First-principles data

compound & symmetry & system & lab value & functional & computed band-gap energy [eV] \\
\hline
RbSn2Br5 & I4/mcm & at the r2SCAN+rVV10 geometry & optical gap = 3.08 eV (powder, 295 K, diffuse reflectance) & HISS & 3.30 \\
barium titanium germanate & Cmm2 & - & - & B3LYP & 5.81 \\